DFT results

PBEsol run on TiMoC (space group R3m) finished: average volume per atom = 12.4 Å3/atom
PBEsol run on Ti2AlN (space group P63/mmc), -3% biaxial strain in the (0001) plane finished: out-of-plane strain normal to (0001) = 1.839 %
GLLB-SC run on vacancy-ordered double perovskite cesium hexachlorostannate, under an applied pressure of 6 GPa finished: calculated direct gap Eg,dir = 4.286 eV [observed: Cs2SnCl6 (Fm-3m) at ambient pressure: optical gap 4.53 eV (powder, diffuse reflectance)]
PBEsol run on zinc-blende indium phosphide, under uniaxial strain of -2.25% in the [001] direction, other dimensions fixed finished: average nearest-neighbor distance ⟨dNN⟩ = 2.527 Å, shortest In–neighbor distance in the first coordination shell = 2.527 Å, maximum first-shell In–neighbour separation r_max = 2.527 Å